DFT results

According to DFT (r2SCAN), Lu2Zr3O9 (C2) has a formation enthalpy of -3.77 eV per atom.

According to a learned potential, harmonic, on a structure that the potential relaxed and DFT didn't, Co2CrBr6 (Pnnm) has a lowest Γ-point optical phonon frequency from a machine-learned potential (negative if imaginary) of 40 cm⁻¹, a highest Γ-point phonon frequency without LO-TO splitting (machine-learning potential) of 271 cm⁻¹, a minimum phonon frequency over cell-doubling q-points with a machine-learned interatomic potential (negative values denote imaginary frequencies) of 28 cm⁻¹, a most negative phonon frequency (MLIP, 0 if no imaginary modes) of 0 cm⁻¹, an upper limit of the phonon spectrum predicted by an ML potential of 271 cm⁻¹ and a first moment of the normalised phonon DOS from a machine-learned potential of 127 cm⁻¹.

According to DFT (r2SCAN), Pd2Cu (I4/mmm) has a cell volume per atom of 13.8 Å3/atom.

According to RPBE, IrBe2 (Cmcm) (compare: elements) has an Eg (RPBE) of 0.00 eV.

At the r2SCANh level, MgSnP2 (P-4m2) shows a magnetization M of 0.00 μ_B/atom.

According to PBE+U, CsBiFe2O5 (P2/c) has a formation enthalpy of -1.67 eV per atom.

According to DFT (r2SCAN), Na2MnP (Cmcm) has a maximum local magnetic moment of 3.73 Bohr magnetons, a saturation magnetization of 0.00 T, a Fermi-level spin polarization magnitude of 0.0 % and an energy change from FM to the most stable non-FM ordering of -505 meV per magnetic atom.

At the DFT (PBE) level, Li5HS2 (P63/mmc) shows a mass per unit volume of 1.43 g/cc, an E_compound − E_competing phases of 35 meV atom⁻¹ and a cohesive energy (E_coh) of 3.14 eV per atom.

At the DFT (r2SCAN) level, Li2Mn2GaTe5 (P21) shows a cell volume per atom of 30.6 Å3/atom.

At the hybrid DFT (HSE06) level, Mn5SbTe8 (R-3m) shows a calculated minimum direct band gap of 0.75 eV.

According to DFT (r2SCAN), zircon-type YCrO4 has a mass per unit volume of 4.31 g/cc, an E_compound − E_competing phases of -14 meV atom⁻¹, a cohesive energy (E_coh) of 6.00 eV per atom and a density of states at the Fermi energy of 0.52 per eV per atom.

When Ca(OH)2 (P-3m1) is measured, the volume is 11.04 Å³/atom (diffraction). At the r2SCAN+rVV10 level, Ca(OH)2 (Fdd2) shows a cell volume per atom of 10.2 Å3/atom.

According to the learned potential PET-OMATPES, at its own relaxed structure and not DFT's, Co2TiTl (Fm-3m) has a V0 (MLIP-relaxed structure) of 14.27 Å3/atom, a formation energy from a machine learning potential at its own optimized geometries of 0.015 eV per atom and a ΔE_MLIP vs. competing phases (all phases MLIP-relaxed) of 225 meV atom⁻¹.

At the DFT (r2SCAN) level, TaWReRu (F-43m) shows a formation enthalpy of -0.09 eV per atom.

At the r2SCAN+U+rVV10 level, Mn2RuBr7 (C2/m) shows a calculated VBM–CBM gap of 0.28 eV.

At the r2SCAN+rVV10 level, AgS3I (Pmna) shows a formation enthalpy of -0.08 eV per atom.